Calculated properties

| Formula | Space group | Case | Theory | Remark | Result | expt. |
|---|---|---|---|---|---|---|
| MgCr2Se4 | Fd-3m | P = 5 GPa | r²SCAN+rVV10 | - | net spin moment 0.86 μB/atom | - |
| Ce2SbO2 | I4/mmm | - | DFT (PBEsol) | - | formation energy from the elements -2.68 eV per atom | - |
| HfSn5N8 | I-4 | - | LAK | - | theoretical smallest valence-to-conduction band gap at the same k-point 1.109 eV | - |
| 2H-CaGe2 | - | - | DFT (PBE) | - | V/N 24.2 A^3/atom | - |
| WSSe | R3m | - | r²SCAN+D3(BJ) | - | theoretical smallest valence-to-conduction band gap at the same k-point 1.839 eV | WSSe (alloy, P63/mmc): optical gap 1.77 eV (1 layer, micro-photoluminescence peak) |
| Sc3TiO6 | P-62m | - | SevenNet-l3i5 (machine-learned potential) | - | Hill shear modulus 34.88 GPa; VRH-averaged elastic modulus E 94.63 GPa; elastic constant C11 132.7 GPa; elastic constant C12 78.22 GPa; elastic constant C13 83.31 GPa; elastic constant C33 292.9 GPa | - |
| PbAl2SnO6 | R32 | P = 7.5 GPa | DFT (PBEsol) | doubtful | electronic density of states near the Fermi level (within about 0.2 eV) 0.114 states/eV per atom | - |
| MnMoP2 | P-3m1 | - | PET-OMat-S (machine-learned potential) | - | incompressibility 165 GPa | - |
| Ga3AlP4 | Cm | ε_biax = +1.5% in the (001) plane | HSE06@PBE | - | theoretical smallest valence-to-conduction band gap at the same k-point 1.992 eV | - |
| CrFeAlSb | P21 | +1% uniaxial strain along [001] | PET-OMat-S (machine-learned potential) | - | V/N 15.1 A^3/atom | - |
| MnFeGe2 | P2_1 | uniaxially strained by -0.8% along [100] | DFT-LDA | - | electronic density of states near the Fermi level (within about 0.2 eV) 0.888 states/eV per atom; spin polarisation in the vicinity of the Fermi level -44.95 %; max. atomic spin moment m_s 1.831 μ_B | - |
| ZnSnO2 | P4mm | - | DFT (PBEsol) | - | theoretical smallest valence-to-conduction band gap at the same k-point 1.758 eV | - |
| CdSn5S6 | Pm | - | HSE06 hybrid DFT | - | theoretical band gap E_g 1.07 eV | - |
| Pb2SnTiO6 | P4/mmm | - | DFT (PBE) | - | CBM effective mass 0.31 m₀ | - |
| In2O2Te | I4/mmm | - | r2SCAN meta-GGA | - | electronic density of states near the Fermi level (within about 0.2 eV) 0.181 states/eV per atom | - |
| BaPbTi2O6 | Amm2 | - | HSE06 hybrid DFT | - | theoretical band gap E_g 3.88 eV | - |
| PbSnSSe | P4/mmm | +2% uniaxial strain along [110] | DFT-LDA | - | strain energy E_s 4.436 meV/atom; uniaxial tensile stress (negative in compression) 2.756 GPa | - |
| IrPtSi2 | P21/m | +0.75% biaxial strain in the (001) plane | PET-OMAD-S (machine-learned potential) | - | strain energy E_s 1.768 meV/atom; mean in-plane stress σ_∥ (positive = tensile) 2.497 GPa | - |
| RuCuAl4 | P4/mmm | - | vdW-DF-cx | doubtful: it includes the strain energy of another functional's geometry | formation energy from the elements -0.19 eV per atom | - |
| rock-salt SnSe | Fm-3m | - | HSE06 hybrid DFT | doubtful: the step to a band edge, which was taken from another method's bands, may not hold here | theoretical band gap E_g 0.00 eV | SnSe (orthorhombic layered, Pnma): band gap 0.98 eV (80 K, optical absorption) |
| AuCd3 | Pm-3m | ε_biax = -0.8% in the (001) plane | MACE-MPA-0 (machine-learned potential) | - | V/N 20.3 A^3/atom | unstrained AuCd3 (P63cm): volume 20.38 Å³/atom (diffraction) |
| In2AlP3 | P3m1 | cell parameters taken from In2AlAs3 | PBE0 | - | theoretical smallest valence-to-conduction band gap at the same k-point 1.758 eV | - |
| B2 NiSi | - | - | r2SCAN meta-GGA | - | electronic density of states near the Fermi level (within about 0.2 eV) 0.238 states/eV per atom; average v_F 7.050 10⁵ m/s | - |
| AlN | - | ε_biax = -0.5% in the (0001) plane | DFT (PBEsol) | - | strain energy E_s 0.793 meV/atom; mean in-plane stress σ_∥ (positive = tensile) -2.322 GPa | - |